Formula, Space group, Case, Method, Remark, Result, experimental value
CsCl-type RuSi, Pm-3m, -, PBE, -, direction-averaged ωp 5.735 eV; directionally averaged resistivity–mean free path product 16.87 10⁻¹⁶ Ω m², -
AuSn3, Pm-3m, -, PBE, -, direction-averaged ωp 7.757 eV; directionally averaged resistivity–mean free path product 9.749 10⁻¹⁶ Ω m²; Voigt-Reuss-Hill Poisson ratio ν_VRH 0.459, -
L12 LaPb3, -, -, PBE, -, direction-averaged ωp 6.340 eV; directionally averaged resistivity–mean free path product 10.59 10⁻¹⁶ Ω m², -
Ta2ZrC3, I4/mmm, in the Hf2ZrC3 lattice, PBEsol, doubtful, direction-averaged ωp 6.346 eV; free-carrier plasma energy in the c direction 6.530 eV, -
LaIn3, Pm-3m, -, PBE, -, direction-averaged ωp 5.635 eV; directionally averaged resistivity–mean free path product 12.25 10⁻¹⁶ Ω m², -
hcp Zn, P63/mmc, -, PBE, -, direction-averaged ωp 9.052 eV; basal-plane Drude plasma energy ħω_p 8.718 eV; free-carrier plasma energy in the c direction 9.686 eV; directionally averaged resistivity–mean free path product 9.299 10⁻¹⁶ Ω m²; basal-plane ρλ 9.613 10⁻¹⁶ Ω m²; ρλ along the c-axis 8.729 10⁻¹⁶ Ω m², "plasma energy 10.01 eV, plasma energy 10 eV"
B2 RhAl, Pm-3m, -, PBE, -, direction-averaged ωp 4.843 eV; directionally averaged resistivity–mean free path product 17.12 10⁻¹⁶ Ω m², -
L12-ordered CuAu3, -, -, PBE, -, direction-averaged ωp 7.168 eV; directionally averaged resistivity–mean free path product 10.43 10⁻¹⁶ Ω m², -
Ni2In-type Mg2Sn, P6_3/mmc, -, PBEsol, -, direction-averaged ωp 5.971 eV; free-carrier plasma energy in the c direction 6.244 eV; directionally averaged resistivity–mean free path product 13.35 10⁻¹⁶ Ω m²; basal-plane ρλ 14.08 10⁻¹⁶ Ω m²; ρλ along the c-axis 12.10 10⁻¹⁶ Ω m², -
ZrPb3, I4/mmm, -, PBEsol, -, direction-averaged ωp 4.800 eV; free-carrier plasma energy in the c direction 4.708 eV; directionally averaged resistivity–mean free path product 14.03 10⁻¹⁶ Ω m²; basal-plane ρλ 14.38 10⁻¹⁶ Ω m²; ρλ along the c-axis 13.38 10⁻¹⁶ Ω m², -
Bi-I, -, -, PW91, -, direction-averaged ωp 2.172 eV; basal-plane Drude plasma energy ħω_p 2.318 eV; basal-plane ρλ 79.56 10⁻¹⁶ Ω m², -
InBNSb, R3m, -, PBE, doubtful, direction-averaged ωp 2.249 eV; basal-plane Drude plasma energy ħω_p 2.505 eV; ρλ along the c-axis 106.9 10⁻¹⁶ Ω m², -
AgCuIn2, Pmm2, -, PBEsol, doubtful, direction-averaged ωp 7.257 eV, -
Ag2CuAl, I-4m2, -, PBEsol, doubtful, direction-averaged ωp 8.090 eV; basal-plane Drude plasma energy ħω_p 8.431 eV, -
InGaNSb, R3m, -, PBE, doubtful, direction-averaged ωp 2.861 eV; basal-plane Drude plasma energy ħω_p 3.230 eV, -
TaGa3, I4/mmm, -, PBE, doubtful, direction-averaged ωp 2.699 eV; basal-plane Drude plasma energy ħω_p 2.705 eV, -
antiperovskite La3InC, -, -, PBEsol, -, direction-averaged ωp 2.885 eV; directionally averaged resistivity–mean free path product 22.58 10⁻¹⁶ Ω m²; Voigt-Reuss-Hill Poisson ratio ν_VRH 0.248; longitudinal acoustic velocity (polycrystalline average) 4.080 km/s; S-wave velocity of the polycrystalline material 2.361 km/s; Debye temperature ΘD from the average sound velocity 258.3 K, -
hcp Li, -, -, PBE, -, direction-averaged ωp 6.477 eV; basal-plane Drude plasma energy ħω_p 6.343 eV; free-carrier plasma energy in the c direction 6.737 eV; directionally averaged resistivity–mean free path product 9.774 10⁻¹⁶ Ω m²; basal-plane ρλ 10.05 10⁻¹⁶ Ω m²; ρλ along the c-axis 9.268 10⁻¹⁶ Ω m², "Li (Im-3m): plasma energy 6.4 eV (Drude fit to optical data), plasma energy 6.4 eV (by fitting optical data)"
rock-salt YAs, Fm-3m, -, PBE, doubtful, direction-averaged ωp 2.302 eV; directionally averaged resistivity–mean free path product 63.34 10⁻¹⁶ Ω m², -
W3Ag, R-3m, -, PBEsol, doubtful, direction-averaged ωp 5.360 eV; free-carrier plasma energy in the c direction 5.331 eV, -
NaPb3, Pm-3m, -, PBEsol, -, direction-averaged ωp 7.321 eV; directionally averaged resistivity–mean free path product 9.578 10⁻¹⁶ Ω m², -
Sc2C, P-3m1, -, PBE, doubtful, direction-averaged ωp 2.641 eV; basal-plane Drude plasma energy ħω_p 3.004 eV; free-carrier plasma energy in the c direction 1.696 eV; ρλ along the c-axis 36.84 10⁻¹⁶ Ω m², -
ZrMoNiSi2, I-4m2, -, PBE, -, direction-averaged ωp 2.873 eV; basal-plane Drude plasma energy ħω_p 2.535 eV; free-carrier plasma energy in the c direction 3.452 eV; directionally averaged resistivity–mean free path product 15.21 10⁻¹⁶ Ω m²; basal-plane ρλ 17.88 10⁻¹⁶ Ω m²; ρλ along the c-axis 11.72 10⁻¹⁶ Ω m², -